First-principles data

compound  space group  theory  V/N [A^3/atom]  expt.
Ni2Cr2S5  C2/m  r²SCAN  16.2  -
BiB3O6  C2  HSE  15.8  -
KGe3NbO9  P-6c2  r²SCAN  15.5  -
Li2MgSnTe4  I-42m  r²SCAN  32.7  -
WSb2O6  Fmm2  r²SCAN+D4  13.9  WSb2O6 (P-1): volume 14.04 Å³/atom (295 K, diffraction)
MgAu2Ga  Fm-3m  r²SCAN  17.0  MgAu2Ga (P63/mmc): volume 17.91 Å³/atom (297 K, diffraction)
NaIrS2  R3m  r²SCAN  18.1  -
MgSc2S4  Fd-3m  r²SCAN  21.6  volume 21.43 Å³/atom (diffraction)
Sc2WO6  P42/mnm  r²SCAN  11.7  -
Li2Cd3SnSb4  P4/mmm  r²SCAN  24.5  -
HgNbS2  Pmc21  r²SCAN+rVV10  21.4  -
La2O3  Cmc21  r²SCAN  17.0  La2O3 (Ia-3): volume 18.62 Å³/atom (diffraction)